Simulation summary

| Formula | Space group | System | Method | Result | experiment |
|---|---|---|---|---|---|
| wurtzite GaP | P6_3mc, #186 | uniaxial strain ∥ [11-20]: -0.8% | PBEsol | atomic volume 20 A^3/atom | unstrained GaP (F-43m): volume 20.24 Å³/atom (diffraction) |
| In | I4/mmm | -0.8% uniaxial strain along [110] | HISS | computed band gap 0.0 eV | unstrained In (I4/mmm): band gap 0 eV (a metal, no gap) |